DFT results

Q: What does PET-OMat-S (machine-learned potential) give for the ReSi₄V(100) surface [C2/m, no. 12] (film thickness 15.3 Å)?
A: The surface energy σ is 2.23 J m-2.

Q: What does r2SCAN give for ordered Ge₀.₇₅Si₀.₂₅ [P3m1, no. 156]?
A: The lattice constant a is 3.948 Å and the lattice parameter c is 19.58 Å.

Q: What does PBE+D3(BJ) give for a bromine dopant on a selenium site (Br_Se) in NbS₆Se₂Sn₃ [P3̄m1, no. 164] (site fraction 1/6)?
A: The lattice constant a is 3.631 Å, the lattice parameter c is 23.50 Å, the average distance from the dopant site to its 3 nearest neighbors is 2.868 Å and the relative change in volume per atom is 0.758 %.

Q: What does PBE0@PBE give for the (0001) surface of Ba3GaN3 [P63/m] (11.4 Å film)?
A: The IP is 3.88 eV.

Q: What does RPBE give for the Nb₃Zr(010) surface [Cmmm, no. 65] (film thickness 9.6 Å)?
A: The calculated bandgap energy is 0.00 eV.
In the lab, bulk Zr0.25Nb0.75 (alloy) shows a band gap of 0 eV (metallic, no gap).

Q: What does PBE give for spinel CdCr₂Se₄?
A: The maximum local spin moment is 3.174 μ_B.

Q: What does PBE give for a neutral P interstitial in GaAlP2 [P-4m2] (32-atom cell, from the pure elements) (remark: doubtful: it includes the strain energy of another functional's geometry)?
A: The formation energy is 3.63 eV.

Task: estimate the PBE result for CuAlSnO4 [Imma].
Answer: heat of formation -1.58 eV/atom

Task: estimate the MACE-MPA-0+D3(BJ) (machine-learned potential) result for a phosphorus dopant on a tellurium site (P_Te) in ordered WSe₁.₅Te₀.₅ [P3m1, no. 156] (site fraction 1/4).
Answer: substitutional energy -0.31 eV

Q: What does PBE give for Li2VCoP2 [P-4m2]?
A: The average DOS within approximately ±0.4 eV of the Fermi level is 0.637 states/eV per atom, the spin polarization ratio near the Fermi energy is 6.15 %, the maximum zone-centre vibrational frequency of the computational cell is 402.9 cm-1 and the maximum local spin moment is 0.653 μ_B.

Task: estimate the r2SCAN result for a neutral aluminum monovacancy (V_Al) (site 6 of 10) in Al₁₀Co₃PtRh [Pm, no. 6] (30-atom cell, μ_i = μ_i(pure element)) (remark: doubtful: it includes the strain energy of another functional's geometry).
Answer: formation energy 2.02 eV

Q: What does r²SCAN+rVV10 give for a neutral ruthenium antisite on the tantalum site (Ru_Ta) in NbRu₄TaTi₂ [R3̄m, no. 166] (32-atom cell, μ_i = μ_i(pure element)) (remark: doubtful: it includes the strain energy of another functional's geometry)?
A: The formation energy is 1.17 eV.

Task: estimate the PBE result for the ordered Si₀.₅Sn₀.₅(112̄0) surface [P3m1, no. 156] (H-terminated 8.5 Å slab).
Answer: CBM depth below vacuum 3.65 eV

Q: What does PBEsol give for the (10-10) surface of CsCaBr3 [P63/mmc] (20.0 Å film)?
A: The CBM depth below vacuum is 1.91 eV.

Q: What does PBE give for Pb substituting for Ti (site 1 of 2) in Zr2Ti3N5 [C2/m] (1 in 9)?
A: The average DOS within approximately ±0.4 eV of the Fermi level is 0.391 states/eV per atom.

Q: What does WC give for a neutral Sc vacancy (site 1 of 3) in ScInN2 [Pmm2] (24-atom cell, from the pure elements) (remark: doubtful: it includes the strain energy of another functional's geometry)?
A: The formation energy is 9.42 eV.

Q: What does PBEsol give for Co₂Rh [P3̄m1, no. 164]?
A: The heat of formation is 0.07 eV/atom.

Task: estimate the PBE+D3(BJ) result for AlB₃Ga₂N₃P₃ [P6̄2m, no. 189].
Answer: mass per unit volume 3.161 g/cc, mean nearest-neighbour distance 1.830 Å, lattice constant a 5.517 Å, lattice parameter c 6.652 Å, avg. distance from Al to its 3 NNs 1.803 Å and avg. distance from Ga to its 3 NNs 1.857 Å

Q: What does PBE give for the Ge₄SSnTe₄(112̄0) surface [R3m, no. 160] (film thickness 8.4 Å)?
A: The CBM depth below vacuum is 3.99 eV.

Task: estimate the PBEsol result for the Si₆VW₂(010) surface [C2/m, no. 12] (film thickness 9.0 Å).
Answer: average DOS within approximately ±0.2 eV of the Fermi level 0.646 states/eV per atom

Q: What does RPBE give for a neutral oxygen monovacancy (V_O) in alpha-cristobalite O₂Si (supercell of 24 atoms)?
A: The calculated largest gap near E_F is 5.704 eV and the calculated E_LUMO − E_HOMO is 5.704 eV.
In experiments on undoped O2Si (amorphous, fused silica), the band gap is 9.0 eV (298 K).

Task: estimate the PBE result for CoNiRuSi₆ [Imm2, no. 44].
Answer: cell volume per atom 13.7 Å³ per atom

Q: What does r2SCAN give for neutral oxygen at an interstitial site (Oᵢ) in alpha-Ti (supercell of 36 atoms)?
A: The largest displacement magnitude among host-lattice atoms is 0.040 Å.

Q: What does PBE give for CaO₄Ti₂ [Cmcm, no. 63]?
A: The lattice constant a is 3.073 Å, the lattice parameter b is 9.811 Å, the lattice parameter c is 10.13 Å, the mass per unit volume is 4.345 g/cc, the mean nearest-neighbour distance is 2.060 Å and the avg. distance from Ca to its 6 NNs is 2.374 Å.
As measured, CaO4Ti2 (Cmcm) has a = 3.136, b = 9.727, c = 9.976 Å (diffraction, on the paper's own axes).